Relaxed structures from a DFT study of interstitial Co in SrBi2Ta2O9 (Cmc21)

They can include metastable forms and reference structures, such as a clean host or a free molecule. Learned potentials proposed many of the starting structures, and made any amorphous part.

A periodic cell (Bi16CoO72Sr8Ta16, charge +4, atomic moments summing to 4.7 μB), relaxed in r2SCAN with forces of up to 0.12 eV/Å left:
113
Lattice="0 0 -11.1166 0 11.1055 -5.5583 12.5713 -2.7764 0" pbc="T T T"
O 10.401 8.48 -15.553
O 1.71 8.389 -15.396
O 6.353 8.365 -15.087
O 8.595 4.513 -14.092
O 0.004 6.742 -14.076
O 3.966 7.332 -14.137
Ta 10.458 4.189 -14.007
Ta 2.115 6.976 -13.993
Sr 0.011 9.724 -13.981
Bi 5.092 9.524 -13.572
Bi 7.483 6.649 -13.519
O 10.459 2.673 -12.772
O 10.398 8.22 -12.769
O 2.095 5.513 -12.7
O 1.778 2.769 -12.601
O 10.839 5.471 -12.586
O 1.739 8.31 -12.601
O 6.03 5.384 -12.479
O 6.022 2.761 -12.405
O 6.317 8.22 -12.308
O 8.588 1.057 -11.323
O 8.647 6.4 -11.287
O 12.523 7.176 -11.287
Sr 0.021 1.386 -11.186
Ta 10.429 1.355 -11.244
Ta 1.965 4.208 -11.201
O 0.003 4.444 -11.247
Sr 0.007 6.983 -11.218
Ta 10.528 6.983 -11.225
O 3.975 9.396 -11.227
Ta 2.112 9.721 -11.209
O 3.932 3.956 -11.148
Co 5.675 4.235 -11.043
Bi 4.994 1.284 -10.755
Bi 4.945 7.309 -10.761
Bi 7.589 -1.271 -10.725
Bi 8.435 4.287 -10.662
O 10.333 3.002 -10.074
O 10.4 8.467 -9.979
O 2.107 0.071 -9.932
O 2.082 5.659 -9.916
O 10.851 0.133 -9.8
O 1.718 2.828 -9.83
O 6.207 2.87 -9.807
O 6.191 5.482 -9.809
O 10.843 5.633 -9.814
O 1.689 8.387 -9.829
O 6.259 0.008 -9.53
O 6.311 8.422 -9.524
O 8.666 4.564 -8.577
O 12.546 -1.619 -8.523
O 8.62 -0.965 -8.53
O 3.973 1.694 -8.514
O 12.549 3.908 -8.534
O 3.972 7.37 -8.515
Ta 10.486 -1.356 -8.425
Ta 2.114 1.401 -8.435
Sr 0.033 4.148 -8.38
Ta 10.623 4.189 -8.352
Ta 2.143 6.985 -8.428
Sr 0.021 9.779 -8.408
Bi 5.044 9.553 -7.952
Bi 7.658 1.142 -7.916
Bi 4.972 3.91 -7.872
Bi 7.559 6.786 -7.887
O 10.456 2.641 -7.242
O 2.116 5.512 -7.154
O 10.442 8.233 -7.224
O 2.067 -0.059 -7.135
O 1.726 2.74 -7.058
O 1.673 8.302 -7.055
O 10.879 -0.076 -7.024
O 10.892 5.484 -7.006
O 6.333 -0.133 -6.752
O 6.327 2.642 -6.807
O 6.265 5.434 -6.824
O 6.338 8.272 -6.736
O 8.613 6.58 -5.868
O 8.631 1.007 -5.818
O 3.968 3.791 -5.775
Ta 2.098 4.169 -5.658
O 0.003 4.416 -5.744
O 12.539 7.204 -5.718
O 3.965 9.369 -5.742
Ta 2.108 9.714 -5.66
Sr 0.03 1.406 -5.631
Ta 10.497 1.381 -5.646
Sr 0.035 6.952 -5.576
Ta 10.483 6.981 -5.64
Bi 5.063 1.399 -5.287
Bi 7.567 4.3 -5.262
Bi 7.591 -1.243 -5.158
Bi 5.012 7.13 -5.19
O 2.03 0.07 -4.366
O 10.465 2.895 -4.442
O 2.127 5.621 -4.365
O 10.865 0.084 -4.257
O 1.702 2.849 -4.274
O 10.814 5.654 -4.255
O 6.291 2.824 -4.107
O 6.248 5.569 -4.061
O 6.298 0.075 -3.986
O 3.947 1.731 -3.108
O 12.56 -1.573 -2.928
Ta 10.469 -1.354 -2.872
O 8.623 -0.891 -2.918
Ta 2.095 1.416 -2.885
Sr 0.007 4.204 -2.878
Bi 4.908 3.915 -2.842
Bi 7.521 1.219 -2.397
O 2.11 -0.046 -1.592
O 10.883 -0.044 -1.455
O 6.26 -0.055 -1.159

A periodic cell (Bi16CoO72Sr8Ta16, charge +5, atomic moments summing to 3.7 μB), relaxed in r2SCAN with forces of up to 0.18 eV/Å left:
113
Lattice="0 0 -11.1166 0 11.1055 -5.5583 12.5713 -2.7764 0" pbc="T T T"
O 10.411 8.485 -15.559
O 1.711 8.388 -15.407
O 6.36 8.372 -15.076
O 8.594 4.524 -14.09
O 0.001 6.744 -14.087
O 3.966 7.337 -14.143
Ta 10.462 4.181 -14.022
Ta 2.111 6.976 -13.997
Sr 0.015 9.717 -13.989
Bi 5.081 9.531 -13.579
Bi 7.477 6.665 -13.514
O 10.447 2.671 -12.781
O 10.398 8.211 -12.789
O 2.098 5.517 -12.707
O 1.767 2.76 -12.618
O 10.829 5.454 -12.584
O 1.735 8.31 -12.61
O 6.013 2.838 -12.354
O 5.987 5.381 -12.419
O 6.303 8.215 -12.316
O 8.622 1.03 -11.355
Ta 10.48 1.331 -11.262
O 0.008 4.425 -11.272
O 8.637 6.411 -11.312
O 12.521 7.18 -11.292
Sr 0.043 1.385 -11.192
O 3.941 3.924 -11.191
Ta 2.027 4.192 -11.21
Sr 0.02 6.958 -11.227
Ta 10.531 6.991 -11.243
O 3.974 9.37 -11.224
Ta 2.106 9.718 -11.216
Co 5.774 4.164 -11.08
Bi 8.6 4.275 -10.77
Bi 4.915 7.307 -10.774
Bi 7.59 -1.246 -10.721
Bi 4.935 1.252 -10.741
O 10.375 2.986 -10.091
O 10.388 8.462 -9.992
O 2.114 0.07 -9.949
O 5.981 5.385 -9.858
O 2.064 5.65 -9.921
O 10.864 0.119 -9.805
O 1.716 2.822 -9.842
O 6.152 2.896 -9.849
O 10.812 5.608 -9.848
O 1.681 8.383 -9.841
O 6.244 0.026 -9.535
O 6.312 8.382 -9.539
O 8.654 4.534 -8.66
O 3.979 1.694 -8.569
O 3.968 7.363 -8.555
O 12.563 -1.628 -8.52
O 8.625 -0.957 -8.526
O 12.537 3.925 -8.524
Ta 10.491 -1.351 -8.433
Ta 2.106 1.398 -8.443
Sr 0.045 4.157 -8.403
Ta 2.135 6.979 -8.441
Sr 0.015 9.755 -8.416
Ta 10.602 4.181 -8.347
Bi 5.063 9.541 -7.972
Bi 7.674 1.146 -7.895
Bi 4.968 3.922 -7.842
Bi 7.603 6.8 -7.82
O 10.438 2.632 -7.251
O 2.12 5.513 -7.162
O 10.421 8.223 -7.238
O 2.089 -0.064 -7.145
O 1.746 2.74 -7.07
O 1.688 8.301 -7.064
O 10.891 -0.077 -7.033
O 10.855 5.484 -7.014
O 6.339 -0.146 -6.754
O 6.322 2.633 -6.799
O 6.275 5.434 -6.816
O 6.355 8.279 -6.733
O 8.636 0.99 -5.824
O 3.973 3.808 -5.779
O 0.007 4.418 -5.758
O 8.605 6.596 -5.842
Ta 10.504 1.372 -5.651
Ta 2.091 4.174 -5.664
O 12.533 7.197 -5.735
O 3.98 9.378 -5.736
Ta 2.119 9.706 -5.67
Sr 0.043 1.409 -5.644
Sr 0.034 6.955 -5.591
Ta 10.498 6.988 -5.636
Bi 5.07 1.388 -5.271
Bi 7.58 -1.286 -5.185
Bi 7.555 4.286 -5.216
Bi 5.005 7.146 -5.172
O 10.46 2.892 -4.453
O 2.047 0.069 -4.376
O 2.128 5.619 -4.368
O 10.875 0.079 -4.266
O 1.708 2.843 -4.285
O 10.814 5.654 -4.261
O 6.271 2.823 -4.083
O 6.309 0.042 -3.995
O 6.224 5.566 -4.022
O 3.957 1.743 -3.086
O 12.555 -1.597 -2.946
Ta 10.493 -1.369 -2.885
O 8.634 -0.867 -2.91
Ta 2.099 1.411 -2.891
Sr 0.026 4.204 -2.877
Bi 4.87 3.921 -2.842
Bi 7.594 1.127 -2.408
O 2.111 -0.05 -1.602
O 10.906 -0.06 -1.473
O 6.258 -0.045 -1.172

A periodic cell (Bi16CoO72Sr8Ta16, charge -1), relaxed in r2SCAN with forces of up to 0.25 eV/Å left:
113
Lattice="0 0 -11.1166 0 11.1055 -5.5583 12.5713 -2.7764 0" pbc="T T T"
O 10.477 8.405 -15.505
O 1.712 8.397 -15.384
O 6.303 8.412 -15.097
O 8.622 4.554 -14.064
O 0.026 6.715 -14.052
O 3.957 7.345 -14.098
Ta 10.453 4.2 -14.002
Ta 2.11 6.968 -13.996
Sr 0.002 9.746 -14.007
Bi 4.978 3.966 -13.613
Bi 7.51 6.794 -13.555
Bi 5.018 9.559 -13.558
O 10.477 8.292 -12.756
O 10.5 2.746 -12.683
O 2.147 5.474 -12.74
O 1.742 2.726 -12.597
O 10.887 5.526 -12.606
O 1.716 8.275 -12.597
O 6.164 2.591 -12.443
O 6.205 5.522 -12.383
O 6.27 8.267 -12.342
O 0.046 10.016 -11.362
O 8.619 1.058 -11.303
O 3.971 3.77 -11.326
O 0.042 4.395 -11.302
O 8.624 6.808 -11.32
Ta 10.556 6.983 -11.254
O 3.951 9.355 -11.299
Sr 12.569 -1.371 -11.203
Ta 10.456 1.391 -11.226
Ta 2.126 4.162 -11.215
Sr 0.014 6.903 -11.234
Ta 2.095 9.72 -11.217
Bi 7.504 -1.251 -10.808
Bi 4.98 1.516 -10.756
Bi 7.34 4.293 -10.828
Bi 4.926 7.157 -10.79
O 2.115 0.103 -9.965
O 2.153 5.661 -9.963
O 10.887 0.046 -9.851
O 10.559 2.812 -9.891
O 10.602 8.447 -9.946
O 1.734 2.849 -9.819
O 10.99 5.613 -9.813
Co 9.055 5.665 -9.811
O 1.66 8.39 -9.832
O 6.255 0.054 -9.575
O 6.271 8.393 -9.579
O 6.251 2.778 -9.499
O 5.97 5.554 -9.53
Ta 10.454 -1.359 -8.464
O 8.616 -1.003 -8.541
O 0.025 1.169 -8.508
O 3.957 1.714 -8.544
O 3.936 7.41 -8.548
Ta 2.1 1.399 -8.435
Sr 0 4.154 -8.423
Ta 10.536 4.171 -8.425
O 0.057 6.649 -8.432
Ta 2.1 6.962 -8.431
Sr 0.024 9.777 -8.385
O 8.634 4.432 -8.33
Bi 7.42 6.731 -8.173
Bi 7.512 1.229 -8.018
Bi 4.966 3.966 -7.969
Bi 4.995 9.552 -7.946
O 2.158 -0.092 -7.19
O 2.22 5.463 -7.18
O 10.475 8.275 -7.161
O 10.876 -0.034 -7.058
O 10.489 2.711 -7.105
O 1.737 2.727 -7.045
O 10.937 5.528 -7.042
O 1.705 8.278 -7.037
O 6.267 -0.087 -6.8
O 6.297 2.677 -6.77
O 6.195 5.422 -6.765
O 6.257 8.319 -6.712
O 3.948 9.374 -5.753
O 8.623 0.995 -5.74
Ta 10.456 1.379 -5.664
O 3.95 3.741 -5.681
Ta 2.107 4.168 -5.653
O 0.035 4.41 -5.741
O 8.628 6.548 -5.738
Ta 10.444 6.929 -5.682
Ta 2.09 9.724 -5.659
O 0.027 9.99 -5.725
Sr 0.006 1.423 -5.644
Sr -0.001 6.933 -5.622
Bi 7.509 4.364 -5.287
Bi 7.52 -1.239 -5.232
Bi 5.019 1.563 -5.217
Bi 5.03 7.122 -5.214
O 2.099 0.09 -4.395
O 2.127 5.65 -4.396
O 10.904 0.063 -4.263
O 1.681 2.842 -4.263
O 10.481 2.836 -4.343
O 10.887 5.604 -4.273
O 6.271 0.085 -4.011
O 6.297 2.874 -4.025
O 6.271 5.654 -4.024
O 8.625 -1.044 -3.015
O 3.944 1.798 -3.036
Ta 10.468 -1.361 -2.892
O 0.031 1.179 -2.896
Ta 2.093 1.42 -2.882
Sr -0.001 4.192 -2.851
Bi 7.498 1.227 -2.464
O 2.151 -0.086 -1.635
O 10.861 -0.024 -1.5
O 6.281 -0.082 -1.222

A periodic cell (Bi16CoO72Sr8Ta16, atomic moments summing to 1 μB), relaxed in r2SCAN with forces of up to 0.27 eV/Å left:
113
Lattice="0 0 -11.1166 0 11.1055 -5.5583 12.5713 -2.7764 0" pbc="T T T"
O 10.477 8.412 -15.511
O 1.709 8.398 -15.387
O 6.292 8.411 -15.084
O 8.612 4.539 -14.084
O 0.015 6.717 -14.063
O 3.951 7.336 -14.096
Ta 10.452 4.195 -14.01
Ta 2.095 6.964 -13.993
Sr 0.006 9.744 -14.003
Bi 4.957 3.963 -13.605
Bi 7.508 6.783 -13.559
Bi 5.007 9.535 -13.52
O 2.134 5.466 -12.752
O 10.501 8.299 -12.761
O 10.484 2.742 -12.696
O 1.743 2.723 -12.601
O 10.862 5.527 -12.61
O 1.71 8.276 -12.6
O 6.17 2.602 -12.424
O 6.237 5.453 -12.387
O 6.274 8.23 -12.325
O 8.61 1.059 -11.304
O 3.967 3.783 -11.319
O 0.026 4.405 -11.303
O 8.612 6.836 -11.345
Ta 10.549 7.001 -11.276
O 3.958 9.33 -11.294
O 0.031 9.995 -11.338
Sr 0.004 1.411 -11.207
Ta 10.456 1.395 -11.231
Ta 2.119 4.165 -11.216
Sr 0.005 6.92 -11.219
Ta 2.114 9.713 -11.219
Bi 7.364 4.136 -10.944
Bi 7.5 -1.23 -10.767
Bi 4.944 1.504 -10.733
Bi 5.024 7.094 -10.73
O 2.132 0.109 -9.972
O 2.137 5.663 -9.969
O 10.581 8.451 -9.954
O 10.887 0.057 -9.851
O 10.513 2.83 -9.905
O 1.724 2.85 -9.826
O 10.919 5.616 -9.819
Co 8.97 5.728 -9.83
O 1.682 8.395 -9.826
O 6.235 0.062 -9.557
O 6.258 2.787 -9.552
O 6.256 5.578 -9.569
O 6.287 8.414 -9.529
O 3.956 1.76 -8.555
Ta 10.466 -1.345 -8.473
O 8.619 -0.996 -8.544
O 0.029 1.167 -8.522
O 0.035 6.678 -8.469
O 3.961 7.345 -8.534
Ta 2.095 1.405 -8.435
Sr 0.01 4.167 -8.423
Ta 10.522 4.158 -8.413
Ta 2.107 6.964 -8.438
Sr 0.021 9.764 -8.404
O 8.642 4.509 -8.324
Bi 7.525 1.199 -7.989
Bi 5.014 3.983 -7.985
Bi 4.98 9.56 -7.955
Bi 7.446 6.819 -7.931
O 2.159 -0.096 -7.196
O 2.166 5.461 -7.192
O 10.468 8.267 -7.175
O 10.882 -0.034 -7.062
O 10.497 2.704 -7.127
O 1.722 2.72 -7.045
O 10.935 5.525 -7.043
O 1.713 8.276 -7.043
O 6.267 -0.099 -6.783
O 6.3 2.688 -6.787
O 6.2 5.454 -6.74
O 6.242 8.307 -6.703
O 8.627 1 -5.758
O 8.622 6.582 -5.773
Ta 10.466 1.373 -5.661
O 3.954 3.757 -5.749
Ta 2.106 4.167 -5.662
O 0.028 4.41 -5.735
Ta 10.466 6.935 -5.682
O 3.95 9.367 -5.749
Ta 2.094 9.724 -5.661
O 0.02 9.992 -5.728
Sr 0.013 1.417 -5.643
Sr 0.007 6.933 -5.628
Bi 7.526 -1.248 -5.208
Bi 5.01 1.565 -5.221
Bi 7.506 4.345 -5.24
Bi 4.988 7.123 -5.164
O 2.104 0.095 -4.408
O 10.475 2.843 -4.362
O 2.135 5.654 -4.406
O 10.898 0.065 -4.265
O 1.7 2.847 -4.267
O 10.872 5.611 -4.277
O 6.259 0.085 -4.009
O 6.281 2.874 -4.027
O 6.249 5.646 -4.009
O 8.623 -1.028 -3.007
O 3.95 1.786 -3.034
Ta 10.473 -1.361 -2.892
O 0.027 1.179 -2.907
Ta 2.096 1.415 -2.886
Sr 0.005 4.188 -2.853
Bi 7.495 1.197 -2.465
O 2.149 -0.092 -1.643
O 10.857 -0.026 -1.499
O 6.265 -0.096 -1.223

A periodic cell (Bi16CoO72Sr8Ta16, charge +5, atomic moments summing to 3.8 μB), relaxed in r2SCAN with forces of up to 0.20 eV/Å left:
113
Lattice="0 0 -11.1166 0 11.1055 -5.5583 12.5713 -2.7764 0" pbc="T T T"
O 10.46 8.381 -15.466
O 1.693 8.405 -15.37
O 6.217 8.482 -15.104
O 3.932 7.352 -14.156
O 12.569 3.925 -14.114
Ta 10.455 4.171 -13.981
Sr 12.529 6.932 -13.992
Ta 2.051 6.964 -13.98
O 8.587 4.489 -13.766
Bi 7.481 6.958 -13.687
Bi 4.991 4.044 -13.618
Bi 4.966 9.624 -13.528
O 2.093 5.425 -12.795
O 10.522 2.709 -12.683
O 10.561 8.264 -12.707
O 1.739 2.662 -12.581
O 10.931 5.493 -12.605
O 1.687 8.24 -12.586
O 6.272 5.538 -12.475
O 6.337 2.774 -12.429
O 6.267 8.297 -12.354
Bi 7.795 4.404 -11.457
O 8.633 6.577 -11.502
O 8.607 1.015 -11.416
O 3.978 3.802 -11.354
O 0.001 4.35 -11.269
O 3.941 9.186 -11.279
Sr 12.549 -1.385 -11.189
Ta 10.462 1.361 -11.215
Sr 12.555 4.118 -11.202
Ta 2.115 4.155 -11.234
Ta 10.48 6.92 -11.236
Ta 2.075 9.709 -11.219
O 0.032 9.937 -11.242
Bi 7.477 -1.18 -10.81
Bi 5.098 1.681 -10.777
Bi 4.987 7.206 -10.779
O 2.169 0.112 -9.997
O 2.135 5.653 -9.996
O 10.437 2.8 -9.899
O 10.443 8.366 -9.929
O 10.815 0.011 -9.829
O 1.76 2.868 -9.801
O 10.782 5.559 -9.838
O 1.69 8.385 -9.801
O 6.629 2.931 -9.695
O 6.652 5.498 -9.621
O 6.257 0.131 -9.55
O 6.31 8.38 -9.531
O 3.963 7.294 -8.564
O 0.049 1.163 -8.523
Ta 2.042 1.359 -8.451
O 3.936 1.931 -8.516
O 12.566 3.904 -8.5
Ta 2.11 6.997 -8.472
Ta 10.449 -1.377 -8.426
O 8.584 -1.051 -8.426
Sr 12.553 1.365 -8.443
Ta 10.557 4.143 -8.422
Co 6.839 4.172 -8.444
Sr 12.531 6.941 -8.412
O 8.648 4.41 -8.264
Bi 7.634 1.048 -7.992
Bi 7.637 7.091 -7.956
Bi 4.976 9.581 -7.957
Bi 4.047 4.059 -7.946
O 2.208 5.318 -7.315
O 2.182 -0.15 -7.222
O 10.46 8.257 -7.169
O 10.539 2.68 -7.122
O 6.54 2.994 -7.131
O 6.384 5.43 -7.116
O 10.875 -0.05 -7.049
O 1.735 2.694 -7.037
O 10.874 5.509 -7.049
O 1.71 8.193 -7.009
O 6.239 -0.037 -6.759
O 6.319 8.323 -6.763
O 3.913 3.783 -5.855
O 8.588 0.988 -5.775
O 8.574 6.654 -5.84
O 3.946 9.313 -5.753
Ta 10.42 1.369 -5.651
O 0.025 4.415 -5.714
Ta 10.447 6.942 -5.667
O 12.562 7.165 -5.704
Sr 12.543 -1.417 -5.635
Ta 1.957 4.156 -5.566
Sr 12.516 4.186 -5.606
Ta 2.076 9.694 -5.648
Bi 7.47 4.397 -5.298
Bi 7.499 -1.208 -5.219
Bi 4.859 7.211 -5.127
Bi 4.911 1.5 -5.044
O 2.19 0.104 -4.45
O 2.145 5.69 -4.461
O 10.872 0.027 -4.282
O 10.401 2.812 -4.343
O 10.73 5.574 -4.274
O 1.718 2.843 -4.229
O 6.255 2.907 -4.128
O 6.241 5.691 -4.097
O 6.197 0.041 -3.965
O 8.584 -1.045 -2.951
O 0.035 1.128 -2.973
O 3.962 1.746 -3.036
Ta 10.448 -1.369 -2.892
Ta 2.059 1.354 -2.848
Sr 12.532 1.387 -2.803
Bi 7.571 1.177 -2.439
O 2.126 -0.17 -1.671
O 10.865 -0.069 -1.504
O 6.21 -0.022 -1.199

A periodic cell (Bi16CoO72Sr8Ta16, charge +4, atomic moments summing to 2.9 μB), relaxed in r2SCAN with forces of up to 0.11 eV/Å left:
113
Lattice="0 0 -11.1166 0 11.1055 -5.5583 12.5713 -2.7764 0" pbc="T T T"
O 10.389 8.484 -15.552
O 1.708 8.396 -15.4
O 6.352 8.394 -15.079
O 12.568 3.976 -14.096
O 3.962 7.342 -14.125
Ta 10.462 4.188 -14.019
O 8.593 4.513 -14.034
Ta 2.106 6.98 -13.993
Sr 0.01 9.727 -13.99
Bi 5.077 9.542 -13.56
Bi 7.48 6.656 -13.484
O 10.466 2.678 -12.778
O 10.392 8.218 -12.779
O 2.072 5.513 -12.722
O 1.743 2.755 -12.613
O 10.843 5.46 -12.576
O 1.727 8.312 -12.604
O 6.032 5.385 -12.396
O 6.046 2.787 -12.322
O 6.301 8.217 -12.308
O 8.63 1.059 -11.344
Ta 10.495 1.339 -11.255
O 3.953 3.932 -11.306
O 0.015 4.423 -11.255
O 8.653 6.398 -11.298
O 12.521 7.198 -11.29
Sr 0.039 1.392 -11.184
Ta 2.071 4.189 -11.21
Sr 0.032 6.95 -11.22
Ta 10.547 6.993 -11.231
O 3.975 9.405 -11.248
Ta 2.119 9.726 -11.215
Co 5.843 4.176 -10.992
Bi 4.954 1.265 -10.792
Bi 8.595 4.268 -10.799
Bi 4.918 7.256 -10.781
Bi 7.587 -1.24 -10.707
O 10.4 2.993 -10.091
O 10.379 8.468 -9.988
O 2.102 0.078 -9.946
O 2.103 5.659 -9.932
O 10.86 0.118 -9.803
O 1.742 2.831 -9.833
O 6.12 2.892 -9.802
O 6.033 5.459 -9.81
O 10.851 5.628 -9.833
O 1.688 8.391 -9.837
O 6.248 0.049 -9.541
O 6.294 8.388 -9.544
O 8.672 4.53 -8.682
O 12.543 -1.619 -8.525
O 8.621 -0.936 -8.527
O 3.976 1.686 -8.514
O 12.55 3.918 -8.526
O 3.967 7.377 -8.525
Ta 10.487 -1.35 -8.427
Ta 2.119 1.405 -8.436
Sr 0.045 4.155 -8.408
Ta 10.604 4.188 -8.356
Ta 2.137 6.982 -8.437
Sr 0.019 9.764 -8.407
Bi 5.047 9.525 -7.972
Bi 7.644 1.158 -7.894
Bi 7.559 6.776 -7.851
Bi 4.937 3.925 -7.829
O 2.067 -0.066 -7.15
O 10.447 2.644 -7.247
O 2.127 5.501 -7.172
O 10.44 8.237 -7.23
O 1.724 2.741 -7.062
O 1.682 8.297 -7.056
O 10.884 -0.069 -7.028
O 10.862 5.489 -7.016
O 6.31 2.654 -6.769
O 6.255 5.429 -6.795
O 6.328 -0.135 -6.747
O 6.344 8.271 -6.741
O 8.602 6.603 -5.874
O 8.63 1.009 -5.822
O 3.956 3.794 -5.768
O 0.003 4.427 -5.75
Ta 10.494 1.381 -5.651
Ta 2.084 4.18 -5.656
O 12.525 7.195 -5.72
O 3.969 9.392 -5.74
Ta 2.111 9.713 -5.663
Sr 0.036 1.417 -5.638
Sr 0.025 6.964 -5.588
Ta 10.477 6.993 -5.641
Bi 7.561 -1.276 -5.171
Bi 5.049 1.421 -5.228
Bi 7.515 4.278 -5.199
Bi 5.016 7.141 -5.151
O 2.05 0.08 -4.378
O 10.45 2.901 -4.45
O 2.125 5.639 -4.381
O 10.867 0.089 -4.263
O 1.705 2.852 -4.274
O 10.792 5.659 -4.257
O 6.3 0.056 -3.98
O 6.26 2.832 -4.038
O 6.231 5.588 -4.004
O 12.55 -1.594 -2.96
O 3.947 1.727 -3.048
Ta 10.477 -1.359 -2.884
O 8.627 -0.875 -2.905
Ta 2.085 1.415 -2.884
Sr 0.021 4.209 -2.864
Bi 4.864 3.928 -2.711
Bi 7.567 1.176 -2.387
O 2.083 -0.053 -1.601
O 10.907 -0.054 -1.472
O 6.251 -0.042 -1.163
